First-principles data

AlBN2 [P3m1], (11-20) surface, 7.1 Å film
functional: DFT-PBE
ionization potential (IP): 4.96 eV

WMoSi4 [Cmmm]
functional: DFT-PBE
bulk elastic modulus: 212 GPa

Fe₂CdBa₃O₆ [C2/m, no. 12]
functional: DFT-PBE
formation energy per atom: -1.83 eV atom⁻¹

theophrastite (H₂NiO₂), 2D sheet, 1-layer-thick film
functional: rev-vdW-DF2
electron affinity (EA): 1.88 eV

ordered In₀.₇₅Ga₀.₂₅Se₀.₇₅S₀.₂₅ [P3m1, no. 156], neutral antisite Ga on the Se sublattice (Ga_Se) (site 1 of 3), 32-atom supercell, referenced to the pure elements
functional: PBE+D3(BJ)
E_f: 2.73 eV

Ta₂O₅ [Cmmm, no. 65]
functional: MACE-MPA-0 (machine-learned potential)
volume: 14.2 A^3/atom
measured: Ta2O5 (Pmmm): volume 12.73 Å³/atom (diffraction)

Sn₆CuAuAg₄ [R3̄, no. 148]
functional: LAK
remark: doubtful: it includes the strain energy of another functional's geometry
formation energy per atom: 0.23 eV atom⁻¹

ZnSnSe₂ [R3m, no. 160], 2D sheet, 3 monolayers
functional: PBE+D3(BJ)
energy of cleavage: 0.44 J/m²